{"formula": "tetragonal MgIn3", "sg": "I4/mmm, tetragonal", "xc": "AM05", "volume [Å³ per atom]": 24}
{"formula": "rhombohedral BaYB2O6", "sg": "R-3, rhombohedral", "xc": "DFT-PBEsol", "volume [Å³ per atom]": 14}
{"formula": "orthorhombic Ti4Pt3Cu", "sg": "Pmmm, orthorhombic", "xc": "DFT-HSE06", "volume [Å³ per atom]": 15}
{"formula": "tetragonal SrPbCl4", "sg": "P4/mmm, tetragonal", "xc": "r2SCAN+rVV10", "volume [Å³ per atom]": 28}
{"formula": "Ba2HfS2Se2", "sg": "I4/mmm", "xc": "DFT-PBEsol", "volume [Å³ per atom]": 28}
{"formula": "MgSi2", "sg": "R-3m", "xc": "DFT (LDA)", "volume [Å³ per atom]": 19}
{"formula": "TaCu3", "sg": "Fm-3m", "xc": "r2SCAN+rVV10", "volume [Å³ per atom]": 13}
{"formula": "cubic Au7Si", "sg": "Fm-3m, cubic", "xc": "rSCAN", "volume [Å³ per atom]": 18}
{"formula": "CrB-type nickel monoboride", "measured": "volume 8.02 Å³/atom (diffraction)", "xc": "vdW-DF-cx", "volume [Å³ per atom]": 8}
{"formula": "PtCu2Al4", "sg": "Cmmm", "xc": "DFT-PBEsol", "volume [Å³ per atom]": 14}
{"formula": "hexagonal SrAuSb", "sg": "P-6m2, hexagonal", "case": "+1.6% uniaxial strain along [11-20]", "measured": "unstrained SrAuSb (P63/mmc): volume 27.40 Å³/atom (diffraction)", "xc": "MACE-MPA-0 (machine-learned potential)", "volume [Å³ per atom]": 29}
{"formula": "rhombohedral Sr2BiBr", "sg": "R-3m, rhombohedral", "xc": "PET-OMat-S (machine-learned potential)", "volume [Å³ per atom]": 39}
{"formula": "tetragonal Zn2SnSiAs4", "sg": "I-42m, tetragonal", "xc": "PET-OMAD-S (machine-learned potential)", "volume [Å³ per atom]": 23}
{"formula": "rhombohedral Ga3AlPSb3", "sg": "R3m, rhombohedral", "xc": "DFT-HSE06", "volume [Å³ per atom]": 27}
{"formula": "orthorhombic platinum silicide", "measured": "volume 14.95 Å³/atom (diffraction)", "xc": "OFR2", "volume [Å³ per atom]": 15}
{"formula": "trigonal Na6O2S", "sg": "P-31m, trigonal", "xc": "DFT (LDA)", "volume [Å³ per atom]": 19}
{"formula": "hexagonal CuYSn", "sg": "P6_3mc, hexagonal", "xc": "DFT-HSE06", "volume [Å³ per atom]": 22}
{"formula": "monoclinic Ga2B2N2SbAs", "sg": "Cm, monoclinic", "xc": "BEEF-vdW", "volume [Å³ per atom]": 14}
{"formula": "monoclinic CaTa2O6 (calcium metatantalate)", "sg": "C2/m, monoclinic", "measured": "CaTa2O6 (Pnma): volume 12.41 Å³/atom (diffraction)", "xc": "DFT-PBEsol", "remark": "doubtful", "volume [Å³ per atom]": 14}
{"formula": "tetragonal MgZn2O3", "sg": "I-4m2, tetragonal", "case": "at 10 GPa", "xc": "rSCAN", "volume [Å³ per atom]": 11}
{"formula": "ScPO4", "sg": "P2/c", "measured": "ScPO4 (I41/amd): volume 10.50 Å³/atom (diffraction)", "xc": "DFT-r2SCAN", "volume [Å³ per atom]": 9}
{"formula": "Sr3ZnN2O", "sg": "P4/mmm", "xc": "TM", "volume [Å³ per atom]": 18}
{"formula": "tetragonal Ir3ZnGa2", "sg": "P4/mmm, tetragonal", "xc": "DFT-PBEsol", "volume [Å³ per atom]": 14}
{"formula": "LaAgF4", "sg": "P4/mmm", "xc": "DFT-PBEsol", "volume [Å³ per atom]": 16}
{"formula": "hexagonal MgNi2Al", "sg": "P6_3/mmc, hexagonal", "xc": "MS-B86bl", "volume [Å³ per atom]": 14}
{"formula": "tetragonal Hf2Ru", "sg": "I4/mmm, tetragonal", "xc": "SCAN", "volume [Å³ per atom]": 18}
{"formula": "tetragonal MgCd2HgS4", "sg": "I-42m, tetragonal", "case": "-1% biaxial strain in the (001) plane", "xc": "mBEEF", "volume [Å³ per atom]": 25}
{"formula": "inverse spinel Mg2SnO4", "sg": "Imma", "xc": "MACE-MPA-0 (machine-learned potential)", "volume [Å³ per atom]": 12}
{"formula": "monoclinic La2YFeRu2Si6", "sg": "C2, monoclinic", "xc": "DFT-r2SCAN", "volume [Å³ per atom]": 18}
{"formula": "tetragonal InGaN2", "sg": "I-42d, tetragonal", "xc": "DFT-r2SCAN", "volume [Å³ per atom]": 13}
{"formula": "trigonal Cu3O", "sg": "P-31m, trigonal", "xc": "r2SCAN+SOC", "volume [Å³ per atom]": 11}
{"formula": "rhombohedral LaPd2Ga", "sg": "R-3m, rhombohedral", "xc": "DFT-HSE06", "volume [Å³ per atom]": 21}